First-principles data

formula	space group	case	method	volume per atom [Å3/atom]	experiment
intermetallic Y2PtZn	Amm2, orthorhombic	-	r2SCAN+SOC	23	-
aluminum arsenide	-	+1% biaxial strain in the (111) plane	MACE-MPA-0+D3(BJ) (machine-learned potential)	23	unstrained AlAs (F-43m): volume 22.67 Å³/atom (diffraction)
Li3ClBr2	Imm2, orthorhombic	-	DFT-r2SCAN	23	-
CrSi2-type tantalum digermanide	-	at 20 GPa	DFT-r2SCAN	15	TaGe2 (P6222) at ambient pressure: volume 15.79 Å³/atom (diffraction)
Ga3Al2As2Sb3	R3m, rhombohedral	-	SevenNet-0 (machine-learned potential)	27	-
PdPt3Zn4	P4/mmm	-	PET-OMAD-S (machine-learned potential)	14	-
vanadium chromium boride VCr3B2	Fmm2, orthorhombic	-0.8% uniaxial strain along [001]	r2SCAN+rVV10	9	-
intermetallic MgYAl	P63/mmc, hexagonal	-	DFT-HSE06	24	-